Computed values

Crystal	Space group	System	Functional	Remark	Volume per atom [Å³ per atom]	lab value
S2Ta3	I4/mmm	-	rev-vdW-DF2	-	17.1	S2Ta3 (Aem2): volume 18.05 Å³/atom (diffraction)
C3NbTaTi	Imm2	-	DFT-r2SCAN	-	10.9	-
Sr2SnO4	P21/m	-	DFT-PBEsol	-	17.6	-
Cu3Sc2Ti	Cmmm	-	DFT-r2SCAN	-	16.1	-
K2NbO6Ru	P4/mmm	-	DFT-PBEsol	doubtful	12.0	-
C4CrSi2Ti	P3m1	-	DFT-PBEsol	-	11.0	-
Au4Sc	I4/m	-	r2SCAN+SOC	-	17.6	-
LuNbO4 (lutetium niobate)	C2/m	-	DFT-PBEsol	-	14.6	-
F2Li	P-1	-	DFT-r2SCAN	-	11.2	-
Si2GeSn	Cm	-	DFT-PBEsol	-	19.0	-
CdNaSb	P63/mmc	-	DFT-PBEsol	-	27.2	-
ordered Ba0.5Sr1.5H3Br	Cm	-	optPBE-vdW	-	19.4	-
orthorhombic antimony triselenide	-	[001] axis strained uniaxially by +2%	DFT (LDA)	-	25.8	unstrained Sb2Se3 (Pnma): volume 26.92 Å³/atom (diffraction)
AuBa2CuO4	P4/mmm	-1% (100) biaxial strain	SevenNet-0 (machine-learned potential)	-	17.7	-
F6MgW	Fm-3m	-	rSCAN	-	15.1	-
C3NbTa2	P4/nmm	-	DFT-r2SCAN	-	11.2	-
ordered GeS0.375Se0.5Te0.125	R3m	-	DFT-PBEsol	doubtful: it relaxed to a cell whose proportions differ from the given one's by over 8%	21.4	-
SrGe2 (strontium digermanide)	I41/amd	-	vdW-DF2	-	28.8	SrGe2 (P-3m1): volume 25.11 Å³/atom (diffraction)
rhombohedral BTO	-	+1.6% (11-20) biaxial strain	rigid-ion Morse (force field)	doubtful	13.1	unstrained BaTiO3 (R3m): volume 12.83 Å³/atom (diffraction)
SrLiZn2Ga	Imm2	-	DFT-r2SCAN	-	21.2	-
ordered In2.5Ga0.5S4	I-4	-	DFT-PBEsol	-	22.8	-
RbMgBi	P4/nmm	-2.25% biaxial strain in the (110) plane	B1WC	-	33.7	-
beta-lithium aluminide	-	-	rev-vdW-DF2	-	16.1	-
Br6PRb	C2/m	-	DFT (LDA)	doubtful: it relaxed to a cell whose proportions differ from the given one's by over 8%	30.5	-